Computed values

Compound & Symmetry & System & experiment & Theory & Remark & Result \\
\hline
rhombohedral NbKO$_{3}$ & R3m & +1% isotropic strain within the (0001) plane & unstrained NbKO3 (distorted perovskite, Amm2): density = 4.62 g/cm³ & r2SCAN meta-GGA & - & lattice parameter a 5.737 Å; c-axis lattice parameter 6.950 Å; ρ 4.526 g/cm^3; average nearest-neighbor distance ⟨d$_{NN}$⟩ 2.064 Å; d$_{min}$(O–first shell) 1.890 Å; longest O–X distance (X = first-shell neighbor) 2.166 Å \\
Au3In & Pmmn & at 9 GPa & Au3In (Pmmn) at ambient pressure: volume = 17.98 Å³/atom (diffraction) & HSE06 hybrid DFT & - & atomic volume 17 A^3/atom \\
Al5C3N & P63mc & +1% biaxial strain in the (0001) plane & - & DFT (PBEsol) & - & static dielectric constant κ 16 \\
SrSnSeO6 & P312 & - & - & HSE06 hybrid DFT & - & C33 120.4 GPa; C44 40.51 GPa; Poisson's ratio (Hill) 0.291; longitudinal sound velocity v$_{l}$ (polycrystalline) 5.832 km/s; aggregate shear-wave velocity V$_{S}$ 3.164 km/s; elastic-constant Debye temperature T$_{D}$ 440.1 K \\
NiNb2O6 & C2/m & - & NiNb2O6 (columbite, orthorhombic, Pbcn): highest zone-centre phonon = 882 cm⁻¹ (powder, 300 K, micro-Raman) & DFT (PBEsol) & without LO-TO splitting & highest phonon wavenumber at q = 0 (without LO–TO splitting) 820 1/cm \\
InGa3P3As & Amm2 & -1% uniaxial strain along [001] & - & MS-B86bl & - & uniaxial stress σ (positive in tension) -0.908 GPa \\
hexagonal HfScC$_{2}$ & P6$_{3}$/mmc & - & - & DFT-LDA & - & atomic volume 12 A^3/atom \\
orthorhombic ordered Cd$_{0.5}$Hg$_{0.25}$Zn$_{0.25}$Te$_{0.5}$Se$_{0.25}$S$_{0.25}$ & Pmm2 & - & - & SevenNet-l3i5 (machine-learned potential) & - & polycrystalline shear modulus in the Voigt-Reuss-Hill approximation 14.10 GPa; Hill-averaged Young's modulus 37.97 GPa; highest zone-center phonon frequency of the computed cell 236.7 1/cm; energy relative to the composition-weighted average of Cd$_{2}$HgZnSe$_{3}$S and Cd$_{2}$HgZnTe$_{3}$S in their Pmm2 forms 10.22 meV atom⁻¹; Poisson's ratio (Hill) 0.346; longitudinal sound velocity v$_{l}$ (polycrystalline) 3.202 km/s \\
Li2O & Fm-3m & +2.4% uniaxial strain along [110] & unstrained Li2O (Fm-3m): band gap = 8.0 eV (single crystal) & HSE06 hybrid DFT & - & calculated bandgap 6.5 eV \\
cubic MgHe$_{2}$TiF$_{6}$ & Fm-3m & - & - & DFT (PBEsol) & - & atomic volume 12 A^3/atom \\
epsilon-FeSi-type NiSi & - & under uniaxial strain of -2.4% in the [001] direction & - & DFT (PBEsol) & - & DOS near E$_{F}$ (about ±0.2 eV) 0.309 states/eV per atom; strain energy 1.849 meV atom⁻¹; uniaxial stress σ (positive in tension) -1.678 GPa \\
tetragonal Al$_{3}$Nb$_{2}$ & P4/m & - & - & DFT (PBEsol) & - & formation energy from the elements -0.3 eV atom⁻¹ \\
tetragonal Au$_{3}$AgTa$_{4}$Zr$_{4}$ & I4mm & - & - & PET-OMAD-S (machine-learned potential) & - & bulk modulus B$_{0}$ 144 GPa \\
NaAgF6 & R-3 & - & - & DFT (PBEsol) & - & bulk modulus B$_{0}$ 11 GPa \\
PtAg3 & P63/mmc & - & - & DFT (PBEsol) & - & bulk modulus B$_{0}$ 153 GPa \\
trigonal ScYRb$_{2}$S$_{4}$ & P-3m1 & - & - & LDA (VWN) & - & hole eff. mass (directional harmonic avg.) 0.619 m_e \\